Formula  Symmetry  System  experimental value  Theory  Remark  Result
Ti4NbGe3  I4/mcm  (101) surface, 9.0 Å film  -  PBEsol  -  average DOS within approximately ±0.2 eV of the Fermi level 1.033 states/eV per atom
Ta3AlC2  P63/mmc  Hf substituting for Ta (3-fold site), 4.17% Hf  -  PBEsol  -  average DOS within approximately ±0.4 eV of the Fermi level 0.238 states/eV per atom
V2ZnN  R-3m  neutral Zn vacancy, 28-atom cell  -  WC  -  average DOS within approximately ±0.4 eV of the Fermi level 0.665 states/eV per atom
TlCuMnSe2  I-4m2, No. 119  neutral Cu vacancy defect, supercell size: 25 atoms, reference: pure elements  -  PET-OMat-S (machine-learned potential)  not the ground state  E_f -0.10 eV
Pd5SnSe  P4/mmm, No. 123  neutral Pd vacancy defect (12-fold site), periodic cell with 28 atoms  -  mBEEF  -  average DOS within approximately ±0.4 eV of the Fermi level 0.570 states/eV per atom
astatine  Cmce, No. 64  nanosheet, 1L  -  HSE12s  -  ionization potential 6.20 eV
BaYNO (010)  Pca2_1, No. 29  8.4 Å thin film  -  HSE06  -  ionization potential 2.60 eV
Mg2HgZnS4  I-42m  -  -  PBEsol  -  enthalpy of formation -0.96 eV per atom
Mg3YSc3 (0001)  P6_3/m, No. 176  5.2 Å thin film  -  PBEsol  -  average DOS within approximately ±0.2 eV of the Fermi level 2.084 states/eV per atom
Ba4SnGeBi4  Cm  -  -  PBEsol  -  Ba2GeBi2–Ba2SnBi2 mixing energy (C2/m endmembers as reference) 2.347 meV per atom
Zn3HgS2Se2  C2, No. 5  -  -  Stillinger-Weber (force field)  -  bulk modulus 77 GPa
SnSi8C  P1, No. 1  -  -  HSE06  -  calculated HOMO-LUMO energy gap ΔE_HL 0.079 eV
InAl2NAs2 (11-20)  P3m1, No. 156  7.7 Å thin film  -  PBEsol  -  surface energy 0.69 J/m2
ZrSnGe2Si4O16  Cm  -  -  MS2  -  average electron effective mass 0.44 m_0
kullerudite (nickel diselenide)  -  -  NiSe2 (Pa-3): volume 17.65 Å³/atom (diffraction)  r2SCAN  -  average volume per atom 17.9 Å3/atom
U2PN2  P-3m1  (10-11) surface, 8.7 Å film  -  PBEsol  -  magnetic moment 0.55 Bohr magnetons per atom
hexagonal InGaO3  -  -  InGaO3 (β-Ga2O3 type, C2/m): band gap 3.3 eV (approximate)  mBEEF  -  calculated widest DOS gap near the Fermi level E_F 2.283 eV; calculated HOMO-LUMO energy gap ΔE_HL 2.283 eV
strontium dioxide  Immm, No. 71  -  -  HISS  -  calculated band gap E_g 5.33 eV
cesium manganese tribromide  P6_3/mmc, No. 194  -  volume 32.76 Å³/atom (diffraction)  PBEsol  not the ground state  average volume per atom 31.5 Å3/atom
La5TaNbO12  C2  -  -  r2SCAN  -  average DOS within approximately ±0.4 eV of the Fermi level 0.105 states/eV per atom; La5Nb2O12–La5Ta2O12 mixing energy (C2/m endmembers as reference) -3.076 meV per atom
strontium hafnium oxide  Pnma, No. 62  K substitutional on Sr, substituted fraction x = 1/8  SrHfO3 (Pnma): band gap 6.1 eV (film, spectroscopic ellipsometry)  HSE06  doubtful: the run may have ended in a false, metastable or unconverged electronic or spin state  calculated widest DOS gap near the Fermi level E_F 5.532 eV; calculated HOMO-LUMO energy gap ΔE_HL 0.000 eV
Hf5In3 (110)  P4/mmm, No. 123  4.3 Å thin film  -  r²SCAN+D3(BJ)  doubtful  average DOS within approximately ±0.2 eV of the Fermi level 1.135 states/eV per atom
Ga7P4As2Sb  R3m, No. 160  Si substitutional on Ga (site 3 of 7), substituted fraction x = 1/21  -  r2SCAN  -  cell parameter a 3.975 Å; c-axis lattice parameter 67.89 Å; average distance from the dopant site to its 4 nearest neighbors 2.437 Å; volumetric strain based on volume per atom 0.180 %
InAlBSb3  Cm, No. 8  -  -  SevenNet-0 (machine-learned potential)  -  transverse wave speed c_T in a polycrystalline solid 1.498 km s⁻¹; Debye temperature (elastic) 168.0 K
Cd2Zn4S5Se  Cm  -  -  MN15  -  calculated widest DOS gap near the Fermi level E_F 3.601 eV; calculated HOMO-LUMO energy gap ΔE_HL 3.601 eV
NaBGeO4  I-4, No. 82  -  -  PBEsol  -  c33 127.0 GPa; c44 47.05 GPa; Poisson's ratio (Voigt–Reuss–Hill average) 0.278; polycrystalline P-wave velocity 6.616 km s⁻¹; transverse wave speed c_T in a polycrystalline solid 3.668 km s⁻¹; Debye temperature (elastic) 539.3 K
LaIn3Bi2 (001)  C2/c, No. 15  13.8 Å thin film  -  PBEsol  -  E_vac − E_F 4.00 eV
HfSi2C3  Imm2, No. 44  -  -  HLE16  -  m_h* (harmonic average over directions) 0.894 m_0
CsNaPb2Br6  R3  neutral Br vacancy (site 2 of 2), 30-atom cell, from the pure elements  -  optB86b-vdW  doubtful: it includes the strain energy of another functional's geometry  E_f 3.28 eV
Ag5Cu  Cm, No. 8  -  -  PET-MAD-S 1.6 (machine-learned potential)  without LO-TO splitting  highest phonon wavenumber at q = 0 (without LO–TO splitting) 178 cm^-1
MgCd4S3TeSe  Pm, No. 6  -  -  v2-sregTM  -  calculated band gap E_g 0.66 eV
YZn3  -  (001)-oriented film, ca. 10 Å thick, outermost zinc exchanged for mercury  -  HSE06  -  calculated band gap E_g 0.00 eV